DFT results

* ordered Mg0.5Zn0.5O (P3m1, no. 156), +4.5% strain along [0001], no Poisson relaxation: PBEsol+D3 (remark: doubtful) directional harmonic mean hole mass ⟨1/mh*⟩⁻¹ 0.740 m₀
* Ge2SiC (P-4m2), -1% uniaxial strain along [001]: GFN1-xTB (tight binding) N(E) within ~0.2 eV of EF 0.088 states/eV per atom, energy difference ΔE with respect to the unstrained lattice 0.608 meV/atom, uniaxial stress σ (positive in tension) -1.119 GPa
* Ti2Co (Fm-3m, no. 225): PET-OMat-S (machine-learned potential) volume 16.2 Å3/atom [experiment: Ti2Co (Fd-3m): volume = 12.70 Å³/atom (diffraction)]
* NiAs-type VP (P63/mmc): PBEsol volume 12.9 Å3/atom [experiment: volume = 13.62 Å³/atom (diffraction)]
* ZrHfCO (P3m1, no. 156): PBEsol C13 114.9 GPa, C33 394.8 GPa, C44 98.18 GPa, orientationally averaged unscreened plasma frequency 3.210 eV, Drude ħω_p (ab-plane component) 2.715 eV, intraband plasma frequency ωp (E ∥ c) 4.021 eV
* fluorite CeO2, (001)-plane biaxial strain: -1%: r2SCAN energy difference ΔE with respect to the unstrained lattice 3.953 meV/atom, ⟨σ∥⟩ (tension positive) -4.183 GPa
* ordered In0.5Sc0.5N (P3m1, no. 156): PET-OMat-S (machine-learned potential) (remark: without LO-TO splitting) maximum zone-center phonon frequency (no LO-TO splitting) 557 cm⁻¹
* ZnBeS2 (P-4m2, no. 115), uniaxial [100] strain of -1.2%: PBEsol volume 16.5 Å3/atom